First-principles data

Within MACE-MPA-0 (machine-learned potential), YRu2Ge2 in I4/mmm (remark: without LO-TO splitting) is found to have a highest zone-center phonon of 268 cm⁻¹.
LaMgGa2Al in I-4m2 was studied in PET-OMat-S (machine-learned potential) (remark: without LO-TO splitting), where its highest zone-center phonon equals 271 cm⁻¹.
ZrIrSb in F-43m was studied in HSE06 (remark: without LO-TO splitting), where its highest zone-center phonon equals 208 cm⁻¹.
Within PBEsol, CsYSnCl6 in P312, no. 149 ((0001) in-plane biaxial strain of -0.75%) (remark: without LO-TO splitting) is found to have a highest zone-center phonon of 253 cm⁻¹.
Within vdW-DF3-opt1, GeBi2S2Te2 in R3m, no. 160 (remark: without LO-TO splitting) is found to have a highest zone-center phonon of 235 cm⁻¹.
Within r2SCAN, ordered Sr0.75Ca0.25O in Pm-3m, no. 221 (remark: without LO-TO splitting) is found to have a highest zone-center phonon of 348 cm⁻¹.
Pt6AgSb in Fm-3m (on the lattice of Pt6CuSb) was studied in HSE06 (remark: without LO-TO splitting), where its highest zone-center phonon equals 216 cm⁻¹.
Within SevenNet-0 (machine-learned potential), BaPt2Al2 in I4/mmm (remark: without LO-TO splitting) is found to have a highest zone-center phonon of 264 cm⁻¹.
TiAg2Sb in P4/mmm was studied in HISS (remark: without LO-TO splitting), where its highest zone-center phonon equals 230 cm⁻¹.
In the lab, unstrained BaTiO3 (tetragonal perovskite, P4mm) shows a highest zone-centre phonon of 520 cm⁻¹ (powder, 300 K, Raman spectroscopy). tetragonal barium titanate in P4mm, no. 99 ((110) in-plane biaxial strain of -0.8%) was studied in SOGGA (remark: without LO-TO splitting), where its highest zone-center phonon equals 501 cm⁻¹.
Within r2SCAN, PbSiGe6 in I-4, no. 82 ((001) in-plane biaxial strain of +1%) (remark: without LO-TO splitting) is found to have a highest zone-center phonon of 356 cm⁻¹.
GeSi10C in P3m1, no. 156 was studied in GFN1-xTB (tight binding) (remark: without LO-TO splitting), where its highest zone-center phonon equals 647 cm⁻¹.
BaVNiSb2 in I-4m2, no. 119 was studied in SevenNet-0 (machine-learned potential) (remark: without LO-TO splitting), where its highest zone-center phonon equals 199 cm⁻¹.
Ti6AlSn in P4/mmm, no. 123 was studied in PET-OMAD-S (machine-learned potential) (remark: without LO-TO splitting), where its highest zone-center phonon equals 302 cm⁻¹.
Within PBEsol, K2Li4BiSb in Pmm2, no. 25 ([001] axis strained by -2.25%, remaining dimensions unchanged) (remark: without LO-TO splitting) is found to have a highest zone-center phonon of 389 cm⁻¹.
Na2TlPO4 in I-42m, no. 121 was studied in AM05 (remark: without LO-TO splitting), where its highest zone-center phonon equals 938 cm⁻¹.